First-principles data

compound & space group & system & theory & remark & result & experiment \\
\hline
As2Se3 & - & sheet & HSEsol & - & calculated maximum gap around the Fermi energy 1.208 eV; calculated E$_{LUMO}$ − E$_{HOMO}$ 1.208 eV & - \\
cubic germanium nitride (Ge$_{3}$N$_{4}$) & I-43d & Sn substitutional on Ge, 1/12 substitution & HSEsol & - & calculated maximum gap around the Fermi energy 2.635 eV; calculated E$_{LUMO}$ − E$_{HOMO}$ 2.635 eV & - \\
beta-sodium disulfide & - & neutral S antisite on the Na site (site 2 of 2), calculated in a cell of 32 atoms & GGA-PBE & - & calculated maximum gap around the Fermi energy 0.894 eV; calculated E$_{LUMO}$ − E$_{HOMO}$ 0.000 eV & - \\
monoclinic O6 Si2 Sn1 & C2 & Cl substitutional on O (site 2 of 3), 1/24 substitution & PBE+D3(BJ) & - & calculated maximum gap around the Fermi energy 2.605 eV; calculated E$_{LUMO}$ − E$_{HOMO}$ 0.000 eV & - \\
sillimanite (Al2SiO5) & Pnma & Y substituting for Al (6-fold site), 1 in 8 & HSE06@PBE & - & calculated maximum gap around the Fermi energy 6.705 eV; calculated E$_{LUMO}$ − E$_{HOMO}$ 6.705 eV & undoped Al2SiO5 (Pnma): band gap = 9.1 eV (single crystal, XPS valence edge plus core-level electron energy loss onset) \\
monoclinic Mg1 O4 Zn3 & Cm & - & HSE06@PBE & - & calculated maximum gap around the Fermi energy 3.132 eV; calculated E$_{LUMO}$ − E$_{HOMO}$ 3.132 eV & Mg0.25Zn0.75O (alloy, wurtzite, P63mc): band gap = 3.8 eV (film, 300 K, optical absorption) \\
zircon-type hafnium silicate & - & - & PBE0@PBE & - & calculated maximum gap around the Fermi energy 8.008 eV; calculated E$_{LUMO}$ − E$_{HOMO}$ 8.008 eV & HfSiO4 (amorphous): band gap = 6.0 eV \\
monoclinic F2 H4 N2 Sn1 & C2/m & neutral Sn vacancy defect, calculated in a cell of 36 atoms & HSE06@PBE & doubtful & calculated maximum gap around the Fermi energy 1.919 eV & - \\
trigonal magnesium orthosilicate (Mg$_{2}$SiO$_{4}$) & P-3m1 & Na substitutional on Mg (site 1 of 2), with 12.5% sodium & GGA-PBE & - & calculated maximum gap around the Fermi energy 4.539 eV; calculated E$_{LUMO}$ − E$_{HOMO}$ 0.000 eV & undoped Mg2SiO4 (forsterite, Pnma): band gap = 8.7 eV (300 K, normal-incidence specular reflectance) \\
zinc telluride (ZnTe) & - & - & HSE06@PBE & - & calculated maximum gap around the Fermi energy 1.895 eV; calculated E$_{LUMO}$ − E$_{HOMO}$ 1.895 eV & band gap = 2.26 eV (298 K) \\
monoclinic Ge3 S1 Se1 Te1 & Cm & neutral Se antisite on the Te site, calculated in a cell of 24 atoms & GGA-PBE & - & calculated maximum gap around the Fermi energy 0.326 eV; calculated E$_{LUMO}$ − E$_{HOMO}$ 0.326 eV & - \\
Hf2 S3 Se3 Zr1 & - & freestanding sheet & PBE0@PBE & - & calculated maximum gap around the Fermi energy 2.396 eV; calculated E$_{LUMO}$ − E$_{HOMO}$ 2.396 eV & - \\
chalcopyrite silver gallium sulfide & - & Se substitutional on S, 1/16 substitution & HSE06@PBE & - & calculated maximum gap around the Fermi energy 2.147 eV; calculated E$_{LUMO}$ − E$_{HOMO}$ 2.147 eV & undoped AgGaS2 (I-42d): band gap = 2.75 eV (298 K) \\
monoclinic Hg1 Mg2 Te5 Zn2 & Cm & neutral Mg antisite on the Te site (site 1 of 5), calculated in a cell of 30 atoms & LDA & - & calculated maximum gap around the Fermi energy 0.378 eV; calculated E$_{LUMO}$ − E$_{HOMO}$ 0.378 eV & - \\
triclinic Al1 Ga1 O3 & P1 & neutral Ga vacancy defect (4-fold site), calculated in a cell of 30 atoms & HSE06@PBE & - & calculated maximum gap around the Fermi energy 2.764 eV; calculated E$_{LUMO}$ − E$_{HOMO}$ 0.215 eV; total spin magnetic moment of the cell 3 μB; maximum local spin moment 0.443 μB & Al1 Ga1 O3 (alloy, R-3c): band gap = 6.45 eV (film, XPS energy-loss onset) \\
Y2Sc2InN5 & C2/m & - & HSE06+D3(BJ)-ATM & - & calculated maximum gap around the Fermi energy 1.760 eV; calculated E$_{LUMO}$ − E$_{HOMO}$ 1.760 eV & - \\